Computed values

## C40 molybdenum disilicide
HSE06 hybrid DFT results
calculated minimum vertical band gap: 1.124 eV

## Rb6Cl5Br (space group Cmmm, no. 65)
TPSS results
calculated minimum vertical band gap: 4.895 eV

## MoPt2Si3 (space group Pmc21, no. 26), +2% biaxial strain in the (001) plane
PET-OMAD-S (machine-learned potential) results
E_strain: 13.28 meV/atom
half-trace of the in-plane stress tensor (compression negative): 7.108 GPa

## Ta2NbN3 (space group P-62m), -0.5% biaxial strain in the (0001) plane
GGA-PBE results
a: 5.088 Å
lattice constant c: 5.793 Å
theoretical density: 12.70 g/cm3
average nearest-neighbor distance: 2.226 Å
shortest center-to-vertex distance in the Ta coordination polyhedron: 2.223 Å
longest Ta bond length in the first coordination shell: 2.232 Å

## MgZnO2 (space group P3m1, no. 156), +3% uniaxial strain along [11-20], other dimensions held
GGA-PBEsol results
calculated minimum vertical band gap: 1.580 eV
experiment: MgZnO2 (alloy, P63mc): band gap = 4.5 eV (film)

## SnGe (space group Imm2)
revTPSS results
calculated band-gap energy: 0.00 eV

## NiCo3Si8 (space group Cmmm, no. 65)
PET-OMat-S (machine-learned potential) results
average volume per atom: 12.8 Å^3/atom

## Cr2CN (space group R-3m), no spin
r2SCAN meta-GGA results
electronic density of states near the Fermi level (within about 0.4 eV): 1.287 states/eV per atom
total energy with respect to the ferromagnetically initialized calculation: 634.2 meV per Cr atom

## GeC (germanium carbide) (space group P63/mmc, no. 194)
GFN1-xTB (tight binding) results
average volume per atom: 11.1 Å^3/atom

## Ge6SeTe5 (space group Cm), +1% biaxial strain in the (001) plane
DFT-LDA results
average volume per atom: 25.7 Å^3/atom

## Fe4Co3Ni (space group P4/mmm, no. 123), P4/mmm order with 33% unlike pairs
GGA-PBE results
average volume per atom: 11.5 Å^3/atom

## KNaTa2S6 (space group P4/mmm, no. 123)
r2SCAN meta-GGA results
average volume per atom: 22.5 Å^3/atom

## Sb2SeTe2, sheet
GGA-PBE results
lowest q = 0 optical phonon frequency ν_opt (minus sign if imaginary): 41.84 cm^-1

## CuBiSCl2 (space group Cmcm, no. 63), -2% uniaxial strain along [100]
PBE+D3(BJ) results
effective mass of electrons: 0.45 m0

## Se (space group P3121), at 1.5 GPa
DFT-LDA results
calculated minimum vertical band gap: 0.228 eV
experiment: Se (P3221) at ambient pressure: smallest direct gap = 1.95 eV (at an unstated temperature)

## Sc4YN5 (space group I4/mmm, no. 139)
GGA-PBEsol results
average volume per atom: 11.9 Å^3/atom

## zincblende aluminum phosphide (space group F-43m, no. 216), -1% biaxial strain in the (001) plane
GW (G0W0 from PBE) results
calculated band-gap energy: 2.22 eV
experiment: unstrained AlP (F-43m): band gap = 2.5 eV (4 K, excitonic edge of the indirect gap)

## Ba2CaWO6 (space group I4/m), -3% biaxial strain in the (110) plane
GGA-PBEsol results
remark: doubtful
reciprocal of the direction-averaged inverse hole effective mass: 2.509 m0

## LiLa2RuO6 (space group P21/c), +0.75% uniaxial strain along [010]
GGA-PBE results
remark: not the ground state
largest atomic spin magnetic moment: 1.475 μB
E_strain: 0.164 meV/atom
uniaxial normal stress (compression negative): 0.541 GPa
experiment: unstrained LiLa2RuO6 (P21/c): ordered moment = 2.2 μB (for Ru, give or take 0.2, by neutron diffraction)

## MnP-type NiSi (space group Pnma)
GGA-PBE results
electronic density of states near the Fermi level (within about 0.2 eV): 0.265 states/eV per atom

## xanthoconite silver thioarsenite
PBE+D3 results
calculated minimum vertical band gap: 1.731 eV
experiment: Ag3AsS3 (R3c): smallest direct gap = 2.17 eV (optical absorption)

## Ga3PSb2 (space group Imm2), -2.4% biaxial strain in the (010) plane
GW (G0W0 from PBE) results
calculated minimum vertical band gap: 0.896 eV

## Cu3VO4 (space group I-42m)
GGA-PBE results
a: 4.591 Å
lattice constant c: 9.052 Å
theoretical density: 5.319 g/cm3
average nearest-neighbor distance: 1.881 Å
shortest center-to-vertex distance in the O coordination polyhedron: 1.777 Å
longest O bond length in the first coordination shell: 1.777 Å

## InGaO3 (space group R-3, no. 148)
r2SCAN meta-GGA results
formation energy per atom: -1.93 eV atom⁻¹